With HSE, we obtain for InPdZr (P6_3/mmc) a ΔEf of -0.71 eV per atom.
With HSE, we obtain for SnHgBa (P-6m2) a ΔEf of -0.64 eV per atom.
With r²SCAN, we obtain for Zr3Hf5O4 (Cm) a volumetric mass density of 10.99 g/cc, an average nearest-neighbor distance of 2.268 Å, a unit cell dimension a of 10.22 Å, a unit cell dimension b of 6.356 Å, a c of 7.648 Å and a ∠(a, c) of the conventional cell of 131.6 degrees.
Calculations on In2S2Se (I41md) with GGA-PBEsol yield a C44 of 11.66 GPa, a maximum zone-centre vibrational frequency of the computational cell of 338.6 cm⁻¹, a Poisson's ratio (Hill) of 0.250, a longitudinal wave velocity of the polycrystalline aggregate of 2.798 km s⁻¹, a polycrystalline transverse sound velocity of 1.615 km s⁻¹ and a Debye characteristic temperature from elastic data of 170.9 K.
Calculations on Sc2In2S (R-3m) with PET-MAD-S 1.6 (machine-learned potential) yield a V/N of 22.3 Å³ per atom.
Calculations on MgSbO2F (P2_1/m) with LDA yield a reciprocal of the direction-averaged inverse hole effective mass of 1.764 m_0.
With HLE17, we obtain for KIrTe2 (P-3m1) an electron effective mass of 0.35 m_0.
With SevenNet-l3i5 (machine-learned potential), we obtain for NiCo2Ge2 (R3m) (-0.8% uniaxial strain parallel to [11-20]) a lowest zone-center optical phonon frequency (negative if imaginary) of 131.2 cm⁻¹.
With HSE, we obtain for GaMo4Ge (P4/mmm) a theoretical energy band gap of 0.00 eV.
With GGA-PBEsol, we obtain for FeNbW (Imma) a longitudinal wave velocity of the polycrystalline aggregate of 4.969 km s⁻¹, a polycrystalline transverse sound velocity of 2.306 km s⁻¹ and a Debye characteristic temperature from elastic data of 316.6 K.
Calculations on Ga6SbAs5 (Cm) with r²SCAN yield a V/N of 24.0 Å³ per atom.
Calculations on copper selenophosphate (P-43m) (+0.5% (001) biaxial strain) with SCAN yield a density of states N(E) averaged over approximately EF ± 0.2 eV of 0.310 states/eV per atom.
With SOGGA, we obtain for NbTi (Imma) a density of states N(E) averaged over approximately EF ± 0.2 eV of 1.581 states/eV per atom and an average vF of 3.070 10⁵ m/s.
Calculations on beta-PbO2 (P42/mnm) (-1.2% biaxial strain in the (100) plane) with r²SCAN yield a lowest zone-center optical phonon frequency (negative if imaginary) of 63.84 cm⁻¹.
With HSE, we obtain for matlockite (PbFCl) (P4/nmm) a theoretical minimum direct band gap of 4.571 eV. Measurements on PbFCl (P4/nmm) find a band gap of 5.2 eV (single crystal, reflection spectroscopy).
Calculations on rhombohedral BTO (+1% (10-10) biaxial strain) with PET-OMat-S (machine-learned potential) yield a V/N of 13.7 Å³ per atom. Measurements on unstrained BaTiO3 (R3m) find a volume of 12.84 Å³/atom (diffraction).